First-principles data

[DFT-HSE06] BiSbSeTe2, neutral vacancy on the antimony sublattice (V_Sb) in a sheet, 35-atom cell: theoretical widest band gap in the vicinity of the Fermi level = 1.126 eV, theoretical gap between the highest occupied and lowest unoccupied levels = 0.189 eV, total spin moment per cell = 1 μB, highest spin moment of any atom = 0.171 μB
[DFT-PBE] rocksalt HfN (Fm-3m, no. 225), (001) surface, 9.1 Å film (remark: doubtful): E_vac − E_F = 2.48 eV; vs experiment: HfN (Fm-3m): work function = 3.7 eV
[DFT-PBE] PtPdGe2 (P21/m), (010) surface, 5.5 Å film (remark: doubtful: it includes the strain energy of another functional's geometry): surface energy per unit area = 1.14 J m-2
[DFT-PBE] anatase (O2Ti), (110) surface, 6.7 Å film (remark: doubtful: it includes the strain energy of another functional's geometry): surface energy per unit area = 1.21 J m-2; vs experiment: O2Ti (anatase, I41/amd): mean surface energy = 0.74 J/m² (anhydrous surface)
[DFT-PBEsol] SrCu2As2 (I4/mmm), neutral N interstitial, 25-atom cell: maximum host-atom displacement Δr_max = 0.317 Å
[PET-MAD-S 1.6 (machine-learned potential)] zincblende SZn (F-43m, no. 216): atomic volume = 19.6 Å³ per atom; vs experiment: volume = 19.09 Å³/atom (diffraction)
[DFT-r2SCAN] rhombohedral Pb2SSe (R-3m, no. 166), neutral vacancy on the selenium sublattice (V_Se), 52-atom cell: theoretical widest band gap in the vicinity of the Fermi level = 0.352 eV, theoretical gap between the highest occupied and lowest unoccupied levels = 0.352 eV; vs experiment: undoped PbS0.5Se0.5 (alloy, Fm-3m): band gap = 0.33 eV (300 K)
[DFT (LDA)] 2H-MoTe2 (P63/mmc, no. 194), sheet, 2 layers: theoretical smallest valence-to-conduction band gap at the same k-point = 1.069 eV; vs experiment: bulk MoTe2 (P63/mmc): smallest direct gap = 1.03 eV (room-temperature photoluminescence)
[DFT-PBEsol] HfSiC2 (Cm): a = 5.720 Å, unit cell dimension b = 3.303 Å, cell length c = 22.16 Å
[r2SCAN+D3(BJ)] cubic Mg4Se3Te (P-43m, no. 215): electron effective mass = 0.25 m0
[DFT-PBEsol] trigonal AlGaNP (P3m1, no. 156), (11-20) surface, 5.3 Å film: surface energy per unit area = 0.73 J m-2
[PBEsol+D3(BJ)] monoclinic Al3Ga (P21/m, no. 11), (100) surface, 19.9 Å film: E_vac − E_F = 4.29 eV
[DFT-PBEsol] Mo4Se3STe4, sheet: average in-plane Young's modulus of the sheet = 102.7 N/m
[PET-OMat-S (machine-learned potential)] monoclinic C3Ge3Si4Sn2 (Cm, no. 8): θ_D^el = 363.0 K
[DFT-PBE] TaMo (Cmmm), (100) surface, 8.1 Å film: surface energy per unit area = 3.14 J m-2
[DFT-PBEsol] rhombohedral Li2NbO6Ta (R3, no. 146), tungsten substitutional on tantalum (W_Ta), 1 in 4: ΔE_sub = 3.20 eV